DFT results

NiO (space group R-3m), +0.75% uniaxial strain along [1-100]; DFT (PBEsol); mean atomic volume 8.8 Å^3/atom [experimental value: unstrained NiO (Fm-3m): volume 9.12 Å³/atom (diffraction)]
zinc metasilicate ilmenite, +2.4% [0001] uniaxial strain; SOGGA; mean atomic volume 9.1 Å^3/atom [experimental value: unstrained ZnSiO3 (C2/c): volume 11.05 Å³/atom (diffraction)]
monoclinic C₅H₄N₂Se₂ (space group P2₁/m, #11), (010) in-plane biaxial strain of +2%; r2SCAN+rVV10; mean atomic volume 12.1 Å^3/atom
Sn3SeTe2 (space group C2/c), -2.4% biaxial strain in the (001) plane; SOGGA; mean atomic volume 28.3 Å^3/atom
trigonal TiTa₂Si₂C₅ (space group P3m1, #156), P3m1 atomic arrangement with 30% mixed pairs; DFT (PBEsol); mean atomic volume 12.3 Å^3/atom
IrPb2 (space group Fm-3m); HSE06 hybrid DFT; mean atomic volume 24.0 Å^3/atom
triclinic C₅H₄N₂O₃Se₂ (space group P-1, #2), pressurized to 3 GPa; HSE06+D3; mean atomic volume 10.5 Å^3/atom
Cu4In4Se7S (space group Imm2), -1.2% uniaxial strain along [010]; r2SCAN meta-GGA; mean atomic volume 24.0 Å^3/atom
trigonal ScCaNaF₆ (space group P3, #143); PET-MAD-S 1.6 (machine-learned potential); mean atomic volume 11.1 Å^3/atom
trigonal IrSr₆O (space group P-31m, #162); DFT (PBEsol); mean atomic volume 38.4 Å^3/atom
monoclinic CuGeF₄ (space group C2/c, #15), pressurized to 3 GPa; DFT (PBEsol); mean atomic volume 12.2 Å^3/atom
orthorhombic In₂AlSb₃ (space group Imm2, #44), -1% [100] uniaxial strain; DFT (PBEsol); mean atomic volume 25.5 Å^3/atom